Simulation summary

HfZrGe2O8 (space group Cm, No. 8), at a pressure of 10 GPa by SevenNet-l3i5 (machine-learned potential) → atomic volume 12 Å³/atom
reidite (ZrSiO4) by GW (G0W0 from PBE) → computed bandgap energy 6.2 eV; vs experimental value: ZrSiO4 (I41/amd): band gap = 7.1 eV (estimate from synchrotron-excited luminescence spectra)
LaBiRuAlO6 (space group R3, No. 146) by r2SCAN+SOC → mean density of states in a window of roughly ±0.4 eV centred on E_F 0.299 states/eV per atom, maximum site-projected spin moment 0.737 μ_B, largest magnitude of the atomic orbital moment μ_L 0.119 μ_B
Cd2Sn2AsP2Sb (space group C2, No. 5) by DFT-PBEsol → bulk modulus 55 GPa
PbZn4S4Te (space group R3m), on the lattice of CdZn4S4Te by TASK → computed minimum direct band gap 1.754 eV
Y3H3I2ClBr3 (space group Cm, No. 8) by r2SCAN+D3(BJ) (remark: without LO-TO splitting) → highest optical phonon frequency at Γ 1145 cm-1
LaScSe2 (space group P4/mmm) by DFT-HSE06 → lowest zone-center optical phonon frequency (negative if imaginary) 59.45 cm-1
InGa3PSb3 (space group P3m1) by DFT-PBEsol → ΔH_f -0.1 eV per atom
Li3F2Cl (space group P-3m1, No. 164) by PET-MAD-S 1.6 (machine-learned potential) → elastic stiffness c44 30.76 GPa, VRH Poisson's ratio 0.285, longitudinal acoustic velocity (polycrystalline average) 6.060 km s⁻¹, transverse wave speed c_T in a polycrystalline solid 3.325 km s⁻¹, θ_D from elastic constants 498.0 K
Mg3Cu3S4Te2 (space group P3m1, No. 156), at a pressure of 1 GPa by DFT-r2SCAN → a-axis length 3.879 Å, length of lattice vector c 20.35 Å, mass density 4.051 g/cc, average nearest-neighbor distance 2.379 Å, shortest bond length from S to its first coordination sphere 2.254 Å, largest S–ligand distance in the first coordination shell 2.378 Å
H8PNF2 (space group F-43m, No. 216) by DFT-PBEsol → atomic volume 7 Å³/atom
MgZnS2 (space group Pmc21) by DFT-HSE06 (remark: doubtful: it includes the strain energy of another functional's geometry) → ΔH_f -1.2 eV per atom
Rb2CsNbS4 (space group I-42m, No. 121) by DFT-PBEsol → ΔH_f -1.2 eV per atom
Hg2Cd4S3Se3 (space group P3m1, No. 156) by SevenNet-0 (machine-learned potential) → polycrystalline shear modulus in the Voigt-Reuss-Hill approximation 13.14 GPa, E_VRH 36.00 GPa, elastic stiffness c11 65.90 GPa, elastic stiffness c12 40.64 GPa, elastic stiffness c13 33.30 GPa, elastic stiffness c33 69.73 GPa
Cs4AuCl3 (space group Pm-3m, No. 221) by DFT-HSE06 → atomic volume 45 Å³/atom
TaNbGe (space group Fmmm, No. 69), +2% strain applied along the [001] axis by SevenNet-0 (machine-learned potential) (remark: without LO-TO splitting) → highest optical phonon frequency at Γ 243 cm-1
Al6P3As2Sb (space group P-4m2, No. 115) by PBEsol+D3 (remark: doubtful: it includes the strain energy of another functional's geometry) → ΔH_f -0.4 eV per atom
RbZnAs (space group P-6m2, No. 187) by PBEsol+D3(BJ) → atomic volume 26 Å³/atom
VMoS2Se2 (space group P-6m2, No. 187) by DFT (LDA) → magnetic moment 0.0 μB per atom
ZrS3 (space group P21/m, No. 11) by DFT (LDA) (remark: without LO-TO splitting) → highest optical phonon frequency at Γ 507 cm-1; vs experimental value: highest zone-centre phonon = 530 cm⁻¹ (ZrSe3 type, Ag mode, S-S pair stretch, Raman)
Bi2OS2 (space group C2/m) by rVV10 (remark: without LO-TO splitting) → highest optical phonon frequency at Γ 517 cm-1
SrCaAuAs (space group F-43m, No. 216) by DFT-HSE06 → computed minimum direct band gap 0.783 eV
Ga2O3 (space group Ia-3) by OFR2 → ΔH_f -1.9 eV per atom; vs experimental value: Ga2O3 (C2/m): formation enthalpy = -1089 kJ/mol, or -2.258 eV/atom (298 K, Kubaschewski thermochemical tables)
InAl3P3As (space group Pmm2, No. 25), at a pressure of 4.5 GPa by MN15 → computed bandgap energy 3.1 eV